Computed values

compound  space group  system  theory  remark  result  observed
TaTi2C  P6_3/mmc  external pressure of 10 GPa  PBEsol  -  atomic volume 13.2 Å3/atom  -
cubic sodium niobate  -  external pressure of 4 GPa  HSE06  doubtful  harmonic mean of the directional hole effective masses 1.471 mₑ  -
MnCrF6  R-3  -  r²SCAN+rVV10  -  net magnetic moment μ 0.88 μB per atom  -
Ni3Pd3GeSi5  P4mm  -3.6% [110] uniaxial strain  r²SCAN+rVV10  -  atomic volume 12.7 Å3/atom  -
AlCd4Hf5  P4/mmm  +0.5% (001) biaxial strain  HSE06  -  DOS near E_F (about ±0.2 eV) 0.713 states/eV per atom; total energy per atom referenced to zero strain 0.476 meV/atom; ⟨σ_∥⟩ (tension positive) 0.378 GPa  -
carbon dioxide phase III  -  -  HSE06+D3  -  Voigt–Reuss–Hill shear modulus 4.14 GPa; isotropic Young's modulus in the Voigt–Reuss–Hill (VRH) scheme 10.16 GPa; total energy with respect to the Pnma structure -4.23 meV/atom; ν_H 0.226  CO2 (Pa-3): Poisson's ratio 0.26 (80 K); CO2 (solid, Pa-3): Young's modulus 13.12 GPa (80 K)
Ir3Pt2Ag  Cm  -  PBEsol  -  atomic volume 14.7 Å3/atom  -
AuIr3  I4/mmm  -  MACE-MPA-0 (machine-learned potential)  -  enthalpy of formation 0.35 eV/atom  -
Pt2SnS2Se4  P3m1  -  rev-vdW-DF2  -  enthalpy of formation -0.40 eV/atom  -
MAX-phase niobium gallium carbide  -  -1% [0001] uniaxial strain  PET-OMAD-S (machine-learned potential)  -  total energy per atom referenced to zero strain 0.866 meV/atom; uniaxial stress (tension positive) -1.898 GPa  -
IrV7  I4/mmm  -  MACE-MPA-0 (machine-learned potential)  -  B_0 211 GPa  -
CsLaSn2O6  P4/mmm  -  PBEsol  -  enthalpy of formation -2.18 eV/atom  -
Nb3Ta4  I4/mmm  -  PET-OMat-S (machine-learned potential)  -  enthalpy of formation 0.00 eV/atom  -
C8H4N2  P2_1/c  external pressure of 1 GPa  DD-RSH-CAM  -  calculated direct band gap 5.611 eV  -
AlScLu2O6  C2/m  +1.5% [010] uniaxial strain  HSE06  -  calculated E_g 5.54 eV  -
Ag2TeBr6  R-3  -  vdW-DF-cx  -  atomic volume 27.6 Å3/atom  -
ordered Si3.5Ge0.5C3  R3m  -  GFN1-xTB (tight binding)  -  atomic volume 13.1 Å3/atom  -
orthorhombic lanthanum tantalate  -  -1.5% [100] uniaxial strain  r2SCAN  -  total energy per atom referenced to zero strain 3.202 meV/atom; uniaxial stress (tension positive) -4.809 GPa  -
Ag2ZnSiSTe3  Cm  -  PBEsol  -  calculated direct band gap 0.245 eV  -
TaAsS  Immm  -  r2SCAN  -  atomic volume 17.6 Å3/atom  -
perovskite rubidium calcium hydride  -  +2.4% (001) biaxial strain  HSE06  doubtful  m_e* 0.49 mₑ  -
CuAuLaCa  F-43m  -  PBEsol  -  lowest q = 0 optical phonon frequency ν_opt (minus sign if imaginary) 56.98 1/cm  -
MnFeSe2F2  Pm  -  rev-vdW-DF2  -  cell parameter a 5.450 Å; lattice constant b 3.238 Å; c-axis lattice parameter 5.661 Å; density 5.099 g/cc; average distance from each atom to its closest neighbor 2.215 Å; cell angle beta (conventional cell) 90.09 deg  -
CuCoTi4  P4/mmm  -  PBEsol+DMFT  -  largest lasting magnetic moment of any d shell in the paramagnetic regime 0.298 μ_B; maximum instantaneous local moment of a d shell 1.675 μ_B; mass enhancement factor 1.326  -